DFT results

According to r2SCAN, LiYPt2P2 (space group P-3m1) has a cell volume per atom of 16.1 Å³ per atom.

At the r2SCAN+rVV10 level, Na2CdS2 (space group P21/c) shows a cell volume per atom of 23.3 Å³ per atom.

At the r2SCAN+rVV10 level, Fe2Si3 (space group P4/mmm, tetragonal) shows a cell volume per atom of 11.3 Å³ per atom.

According to r2SCAN, Cr3TlS5 (space group C2/m, monoclinic) has a cell volume per atom of 19.2 Å³ per atom.

At the r2SCAN level, CsCrP2S7 (space group C2) shows a cell volume per atom of 26.1 Å³ per atom. Experimentally, it has a volume of 24.93 Å³/atom (290 K, diffraction).

At the r2SCAN level, B19 IrMo (space group Pmma, orthorhombic) shows a cell volume per atom of 14.7 Å³ per atom. As measured, IrMo (Pmma) has a volume of 14.64 Å³/atom (diffraction).

At the r2SCAN level, Al2CoSc (space group Cmcm, orthorhombic) shows a cell volume per atom of 15.7 Å³ per atom.

At the r2SCAN level, GaO(OH) (gallium oxyhydroxide) (space group Cm, monoclinic) shows a cell volume per atom of 8.0 Å³ per atom. When GaO(OH) (Pnma) is measured, the volume is 8.19 Å³/atom (diffraction).

At the r2SCAN level, CrV2B6 (space group P6/mmm, hexagonal) (spin-unpolarized) shows a cell volume per atom of 7.6 Å³ per atom.

At the r2SCAN+U level, Mo2O5 (molybdenum(V) oxide) (space group C2/m, monoclinic) shows a cell volume per atom of 14.9 Å³ per atom.

At the PBE level, PbIBr (lead bromide iodide) (space group Pnma, orthorhombic) shows a cell volume per atom of 46.4 Å³ per atom.

According to r2SCAN+rVV10, SnCdTl2Se4 (space group C2/c, monoclinic) has a cell volume per atom of 29.9 Å³ per atom.